Task: estimate the PET-OMAD-S (machine-learned potential) result for rhombohedral antimony.
Answer: elastic stiffness c44 31.51 GPa, Poisson's ratio νH in the Hill approximation 0.232, longitudinal sound velocity vl (polycrystalline) 3.254 km s⁻¹, S-wave velocity of the polycrystalline material 1.921 km s⁻¹ and elastic Debye temperature θD 204.5 K
As measured, it has a C44 of 39.6 GPa (trigonal, single crystal, 298 K), a Poisson's ratio of 0.33 (293 K), a longitudinal speed of sound of 3.4 km/s, a transverse speed of sound of 1800 m/s (295 K) and a Debye temperature of 211 K (rhombohedral).

Task: estimate the DFT (PBEsol) result for NbMo (space group Pm-3m).
Answer: elastic stiffness c44 69.51 GPa, Poisson's ratio νH in the Hill approximation 0.332, longitudinal sound velocity vl (polycrystalline) 6.099 km s⁻¹, S-wave velocity of the polycrystalline material 3.061 km s⁻¹ and elastic Debye temperature θD 402.1 K
As measured, Nb0.5Mo0.5 (alloy, bcc, Im-3m) has a Debye temperature of 380 K (calorimetric).

Task: estimate the PBE+D3(BJ) result for NbW2MoSe8 (space group P-6m2) (ε_biax = -3% in the (0001) plane).
Answer: strain component in the direction normal to (0001) 1.300 %

Q: What does hybrid DFT (HSE06) give for an atomically thin sheet of ZnSnS2?
A: The calculated minimum vertical band gap is 2.802 eV.

Task: estimate the DFT (r2SCAN) result for wurtzite boron nitride (+3% axial strain in the [0001] direction).
Answer: cell volume per atom 6.1 Å^3/atom
As measured, unstrained BN (F-43m) has a volume of 5.91 Å³/atom (diffraction).

Task: estimate the DFT (LDA) result for Y6InGaN8 (space group C2/m) (-0.8% axial strain in the [010] direction).
Answer: cell volume per atom 13.1 Å^3/atom

Q: What does GLLB-SC give for MgHgIn4S8 (space group F-43m) (ε_biax = +4.5% in the (110) plane)?
A: The directional harmonic mean hole mass ⟨1/mh*⟩⁻¹ is 0.993 m_e.

Task: estimate the optB88-vdW result for SrCu2As2 (space group P-3m1) (+2.4% biaxial strain in the (0001) plane).
Answer: DOS near EF (about ±0.2 eV) 0.725 states/eV per atom

Task: estimate the r2SCAN+D3(BJ) result for In7GaTe4Se4 (space group Pm) (-2% axial strain in the [100] direction).
Answer: cell volume per atom 31.9 Å^3/atom

Task: estimate the GW (G0W0@PBEsol) result for CaZnO2 (space group P3m1) (ε_biax = -4.5% in the (11-20) plane).
Answer: calculated band gap 3.06 eV

Task: estimate the GFN1-xTB (tight binding) result for wurtzite aluminum arsenide (space group P63mc).
Answer: GH 27.41 GPa, aggregate Young's modulus Y (VRH) 72.37 GPa and E − EZB 0.03 meV atom⁻¹
In experiments on AlAs (F-43m), the shear modulus is 42.4 GPa and the Young's modulus is 116 GPa.

Task: estimate the DFT (PBEsol) result for CoPtAgAl (space group F-43m).
Answer: ΔHf -0.18 eV/atom

Q: What does DFT (PBEsol) give for WMoRuO9 (space group P4mm)?
A: The cell volume per atom is 13.4 Å^3/atom.

Q: What does DFT (PBEsol) give for Mg2Sn2Se3Te3 (space group Cm)?
A: The cell volume per atom is 26.8 Å^3/atom.

Q: What does revPBE give for Sr2RuSnO6 (space group I4/m)?
A: The calculated band gap is 0.00 eV.

Task: estimate the PET-OMAD-S (machine-learned potential) result for 4H-silicon carbide (ε_biax = +0.5% in the (0001) plane).
Answer: strain energy 0.919 meV atom⁻¹ and mean in-plane normal stress in the tension-positive convention 2.819 GPa

Task: estimate the r2SCAN+rVV10 result for MoOS (space group P4/nmm).
Answer: ΔHf -1.03 eV/atom

Task: estimate the DFT (LDA) result for Zr7NiSi8 (space group Pm) (remark: doubtful: it includes the strain energy of another functional's geometry).
Answer: ΔHf -0.82 eV/atom

Task: estimate the DFT (PBE) result for cubic SrTiO3 (space group Pm-3m) (-2.4% biaxial strain in the (110) plane).
Answer: mass per unit volume 5.146 g/cm^3, ⟨dNN⟩ 2.098 Å, minimum distance from Sr to its nearest neighbors 2.720 Å, maximum first-shell Sr–neighbour separation r_max 2.829 Å and strain component in the direction normal to (110) 1.525 %
As measured, unstrained SrTiO3 (isometric, Pm-3m) has a density of 5.13 g/cm³ (single crystal).

Q: What does vdW-DF-cx give for Hf5SnN6 (space group C2/m) (ε_biax = -2.4% in the (010) plane)?
A: The DOS near EF (about ±0.4 eV) is 0.297 states/eV per atom.

Task: estimate the DFT (PBE) result for Pb2AlBiO6 (space group Fm-3m) (under 6 GPa).
Answer: calculated band gap 0.44 eV

Q: What does PET-MAD-S 1.6 (machine-learned potential) give for ZnGaAl (space group P4mm) (remark: doubtful: it relaxed to a cell whose proportions differ from the given one's by over 8%; without LO-TO splitting)?
A: The maximum zone-center phonon frequency (no LO-TO splitting) is 305 cm^-1.

Q: What does SevenNet-l3i5 (machine-learned potential) give for Fe3Sb (space group Pm-3m)?
A: The GH is 37.21 GPa, the aggregate Young's modulus Y (VRH) is 102.1 GPa, the elastic stiffness c11 is 186.8 GPa, the elastic stiffness c12 is 106.7 GPa, the elastic stiffness c44 is 35.42 GPa and the Poisson's ratio νH in the Hill approximation is 0.372.

Q: What does DFT (PBEsol) give for MgLa2O4 (space group I4/mmm) (+1.6% biaxial strain in the (001) plane, other dimensions held)?
A: The electron effective mass m* is 0.56 m_e.